DFT results

tetragonal ordered AlP₀.₅As₀.₅ (#115) by GFN1-xTB (tight binding) → elastic constant C44 44.14 GPa, Poisson's ratio (Hill average) 0.291, Vickers hardness (empirical estimate) 5.054 GPa, longitudinal speed of sound in a polycrystal 6.060 km/s, transverse speed of sound in a polycrystal 3.289 km/s, elastic Debye temperature 393.2 K
tetragonal TaCo₂Al (#123) by SevenNet-l3i5 (machine-learned potential) (remark: doubtful: it relaxed to a cell whose proportions differ from the given one's by over 8%) → energy of formation -0.4 eV per atom
hcp Mn (P63/mmc) by PBEsol (remark: doubtful) → density of states at the Fermi level 1.235 states/eV per atom, mean Fermi velocity 3.043 10⁵ m/s
tetragonal ThCu₂Sn₂ (#129), biaxial ε_∥ = -2%, (001) plane by r2SCAN → computed band gap 0.0 eV
rock-salt hafnium nitride (#225) by LDA → volume 11 Å³ per atom [observed: volume = 11.53 Å³/atom (diffraction)]
trigonal NbTa₂ReS₈ (#156) by LDA (remark: doubtful: it includes the strain energy of another functional's geometry) → energy of formation -1.0 eV per atom
trigonal In₄GaAlAs₆ (#156), (0001)-plane biaxial strain: +2.4%, cell clamped out of plane by LDA → energy relative to the unstrained cell 13.19 meV/atom, mean in-plane stress, positive in tension 3.283 GPa
tetragonal ordered Sn₀.₂₅Si₀.₂₅Ge₀.₅ (#122) by BLYP → lowest optical phonon at the zone centre (negative if imaginary) 70.73 cm⁻¹
orthorhombic Na₉Ga₄ (#63), biaxial ε_∥ = +2%, (001) plane by r2SCAN → lattice constant a 5.446 Å, lattice constant b 9.437 Å, lattice constant c 27.14 Å, density 2.314 g/cm³, mean distance to the nearest neighbour 2.896 Å, shortest distance from Ga to its first shell of neighbours 2.386 Å
Ga3Al3NAs5 (Pmm2), -1.6% biaxial strain in the (001) plane by PBE → volume 21 Å³ per atom
monoclinic Ti₂NbVO₈ (#8) by PET-OMat-S+D3(BJ) (machine-learned potential) → volume 13 Å³ per atom
In4S3Se3 (P2/m), -3% biaxial strain in the (001) plane by PBE+D3(BJ) → volume 23 Å³ per atom
orthorhombic ordered Mo₀.₂₅W₀.₇₅S₂ (#44), biaxial ε_∥ = -3%, (010) plane by PBE+D3(BJ) → lattice constant a 3.058 Å, lattice constant b 24.47 Å, lattice constant c 5.297 Å, density 7.573 g/cm³, mean distance to the nearest neighbour 2.387 Å, shortest distance from Mo to its first shell of neighbours 2.383 Å
orthorhombic MnZn₂Te₃ (#44) by MACE-MPA-0 (machine-learned potential) (remark: not the ground state) → bulk modulus 41 GPa
trigonal SrZn₂As₂ (#164), using the SrZn₂P₂ cell parameters by PBE+rVV10L → computed band gap 0.6 eV
rhombohedral AgFeAsCl (#160) by PBEsol (remark: not the ground state) → volume 17 Å³ per atom
2H-SnS2 (P-3m1), +1.5% shear strain between [11-20] and [1-100] by PBE0 → computed smallest direct gap 3.166 eV [observed: unstrained SnS2 (P-3m1): smallest direct gap = 2.88 eV (optical measurement)]
RuFeO3 (R3m) by vdW-DF-C09 → net moment 0.0 μB per atom
Ga2AlP3 (I-4m2) by GFN1-xTB (tight binding) → shear modulus (Hill average) 37.89 GPa, Young's modulus (Hill average) 96.14 GPa, elastic constant C11 126.6 GPa, elastic constant C12 29.80 GPa, elastic constant C13 51.83 GPa, elastic constant C33 103.7 GPa
rhombohedral ScB₄N₅ (#160), using the AlB₄N₅ cell parameters by PBE → computed smallest direct gap 2.523 eV
orthorhombic Sn₂BiTaO₆ (#25) by PBEsol → mean electron mass 0.59 electron masses
YScSi2O7 (C2), -0.75% biaxial strain in the (001) plane by PET-OMat-S (machine-learned potential) → volume 12 Å³ per atom
orthorhombic Ti₄TaN₅ (#71) by PBEsol → density 7.677 g/cm³, mean distance to the nearest neighbour 2.107 Å, lattice constant a 3.002 Å, lattice constant b 4.247 Å, lattice constant c 15.01 Å, mean distance from the Ta site to its 6 nearest neighbours 2.144 Å
orthorhombic Ta₂VC₃ (#71) by RPBE (remark: doubtful: it includes the strain energy of another functional's geometry) → energy of formation -0.5 eV per atom
tetragonal Ba₂NbSnSe₆ (#123) by RPBE (remark: doubtful: it includes the strain energy of another functional's geometry) → energy of formation -0.9 eV per atom
L10 PdNi (P4/mmm) by PBEsol → density of states within about 0.4 eV of the Fermi level 1.493 states/eV per atom, spin polarisation near the Fermi level -57.02 %, largest spin moment on one atom 0.783 μB, energy relative to the R-3m order -33.59 meV/atom
cubic Hf₄C₃N (#221) by SevenNet-0 (machine-learned potential) → energy of formation -1.2 eV per atom
TaWS3Se (P3m1), +2% biaxial strain in the (0001) plane by PBE+D3(BJ) → lattice constant a 3.320 Å, lattice constant c 12.17 Å, density 7.718 g/cm³, mean distance to the nearest neighbour 2.472 Å, shortest distance from Ta to its first shell of neighbours 2.455 Å, longest distance from Ta to its first shell of neighbours 2.589 Å
cassiterite (tin dioxide), uniaxially strained by +2% along [100], zero transverse strain by PBEsol (remark: doubtful) → energy relative to the unstrained cell 3.012 meV/atom
tetragonal CaMgS₂ (#123), using the SrMgS₂ cell parameters by revTPSS → computed smallest direct gap 2.033 eV
orthorhombic RbYOTe (#25), (001)-plane biaxial strain: -2.25%, cell clamped out of plane by PBE → lowest optical phonon at the zone centre (negative if imaginary) 44.14 cm⁻¹
trigonal HfSnS₄ (#164), biaxial ε_∥ = +1.2%, (0001) plane by PBE+D3(BJ) → lattice constant a 3.680 Å, lattice constant c 11.51 Å, density 5.231 g/cm³, mean distance to the nearest neighbour 2.571 Å, shortest distance from Sn to its first shell of neighbours 2.586 Å, longest distance from Sn to its first shell of neighbours 2.586 Å